Calculated properties

With PET-OMat-S+D3(BJ) (machine-learned potential), we obtain for TaNbSb2 [P1] (P1 order) a transverse speed of sound in a polycrystal of 2.514 km/s and an elastic Debye temperature of 304.1 K. With GGA-PBE, we obtain for ZnTe [P6422] a transverse speed of sound in a polycrystal of 2.062 km/s and an elastic Debye temperature of 228.9 K. As measured, ZnTe (F-43m) has a Debye temperature of 220 K (from elastic constants, from measured elastic constants). With DFT-LDA, we obtain for MgCd₂STe₂ [Imm2, no. 44] a transverse speed of sound in a polycrystal of 1.626 km/s and an elastic Debye temperature of 178.1 K. With PBEsol+D3(BJ), we obtain for HgCd₃S₂Se₂ [Pmm2, no. 25] a transverse speed of sound in a polycrystal of 1.413 km/s and an elastic Debye temperature of 160.9 K. Calculations on TaNbW2 [Pmmm] with GGA-PBEsol yield a transverse speed of sound in a polycrystal of 2.255 km/s and an elastic Debye temperature of 296.8 K. With DFT-LDA, we obtain for Ga3PAs2 [Imm2] a transverse speed of sound in a polycrystal of 3.107 km/s and an elastic Debye temperature of 370.6 K. Calculations on lonsdaleite Ge with PET-OMat-S (machine-learned potential) yield a transverse speed of sound in a polycrystal of 2.839 km/s and an elastic Debye temperature of 323.4 K. As measured, Ge (Fd-3m) has a transverse speed of sound of 3.18 km/s (298 K, quasi-isotropic). As measured, Ge (diamond, Fd-3m) has a Debye temperature of 370 K (0 K). Calculations on ZrSiGe₂ [Amm2, no. 38] with GGA-PBE yield a transverse speed of sound in a polycrystal of 2.630 km/s and an elastic Debye temperature of 316.6 K.